At the DFT (r2SCAN) level, MgCo2Si (Immm, #71) shows a volume of 11.2 Å³ per atom.
According to DFT (r2SCAN), NiPdSr2As4 (Amm2, #38) has a volume of 21.1 Å³ per atom.
According to PET-OMAD-S (machine-learned potential), Hf2Nb2Zn (I4/mmm) has a volume of 18.3 Å³ per atom.
According to DFT (r2SCAN), CdLiCs2F6 (Fm-3m, #225) has a volume of 16.3 Å³ per atom.
According to HSE12, Pt4Fe (I4/m, #87) has a volume of 14.9 Å³ per atom.
At the DFT (PBEsol) level, CoTaP (Pnma, #62) shows a volume of 12.4 Å³ per atom.
According to DFT (r2SCAN), RuLaMg (P-62m, #189) has a volume of 22.0 Å³ per atom.
According to PET-OMat-S (machine-learned potential), Ba5CaAs6 (Amm2) has a volume of 35.3 Å³ per atom.
At the DFT (PBEsol) level, Sn2Ge6S4TeSe3 (Cm, #8) shows a volume of 22.1 Å³ per atom.
At the DFT (PBEsol) level, V3Se4 (P63/m) shows a volume of 18.3 Å³ per atom. Experiment gives V3Se4 (C2/m) a volume of 18.24 Å³/atom (diffraction).
According to DFT (PBEsol), bismuth pyrotitanate (C2/m, #12) has a volume of 14.7 Å³ per atom.
At the DFT (r2SCAN) level, InAl5Sb6 (P31m, #157) shows a volume of 30.4 Å³ per atom.
According to DFT (r2SCAN), BiGa2AlN4 (Ama2) has a volume of 13.1 Å³ per atom.
According to PET-OMAD-S (machine-learned potential), HfZrTi2Cu4Si8 (I4mm) has a volume of 14.1 Å³ per atom.
At the DFT (PBEsol) level, Au3Pd4Ti4 (I4/mmm, #139) shows a volume of 15.6 Å³ per atom.
According to PET-OMat-S (machine-learned potential), HfCaSb2 (R-3m, #166) has a volume of 28.1 Å³ per atom.
According to DFT (PBEsol), Al5CuMoLa (C2, #5) has a volume of 18.2 Å³ per atom.
At the MACE-MPA-0 (machine-learned potential) level, cesium dibromoiodide (R-3m, #166) shows a volume of 42.8 Å³ per atom.
According to PET-MAD-S 1.6 (machine-learned potential), ScGaAl (Pnma) has a volume of 17.9 Å³ per atom.
At the HSE12s level, BiTi (P2_13, #198) shows a volume of 21.1 Å³ per atom.
According to DFT (PBEsol), Co4TaZr (F-43m, #216) has a volume of 12.7 Å³ per atom.
According to DFT (PBEsol), V5Se3S (Cm, #8) has a volume of 14.9 Å³ per atom.
According to DFT (PBEsol), Ga3NiBa (I4mm, #107) has a volume of 20.1 Å³ per atom.
At the DFT (r2SCAN) level, ordered ZnSe0.5Te0.5 (I-42d, #122) shows a volume of 25.3 Å³ per atom.
At the DFT (LDA) level, CdSiSb2 (I-42d) shows a volume of 29.3 Å³ per atom.
At the DFT (r2SCAN) level, D019 PtCo3 shows a volume of 12.0 Å³ per atom.
At the MACE-MPA-0 (machine-learned potential) level, Co2InAg3Cu4 (Amm2) shows a volume of 14.6 Å³ per atom.
According to PET-OMAD-S (machine-learned potential), W2Ta5 (R-3m, #166) has a volume of 17.0 Å³ per atom.
At the r2SCAN+rVV10 level, InB4P3Sb2 (Cm) shows a volume of 16.7 Å³ per atom.
According to DFT (PBEsol), Al2In2SrBaTe8 (P422, #89) has a volume of 34.9 Å³ per atom.
According to rev-vdW-DF2, Sn2ZrS2Se4 (Cm, #8) has a volume of 25.2 Å³ per atom.
At the PET-OMat-S (machine-learned potential) level, CuAg9 (Pmmm, #47) shows a volume of 17.3 Å³ per atom.